First-principles data

Task: estimate the r2SCAN+rVV10 result for a substitutional Br impurity at the S site (site 2 of 5) in monoclinic TaW3S5Te3 [Pm, No. 6] (1 out of 10).
Answer: average DOS within approximately ±0.4 eV of the Fermi level 0.298 states/eV per atom

Task: estimate the DFT (r2SCAN) result for a neutral Te vacancy in SrTeO4 [I41/a] (24-atom cell, from the pure elements) (remark: doubtful: two programs disagree under PBEsol).
Answer: formation enthalpy 12.3 eV

Task: estimate the DFT (r2SCAN) result for hexagonal PtTe [P63/mmc, No. 194].
Answer: average DOS within approximately ±0.2 eV of the Fermi level 0.554 states/eV per atom

When undoped Ag2CdSiS4 (Pmn21) is measured, the band gap is 2.56 eV (powder, diffuse reflectance).
Q: What does r2SCAN+rVV10 give for a substitutional Cr impurity at the Cd site in wurtz-stannite Ag2CdSiS4 (1 out of 4)?
A: The calculated widest gap in the density of states around E_F is 0.688 eV and the calculated HOMO-LUMO energy gap ΔE_HL is 0.688 eV.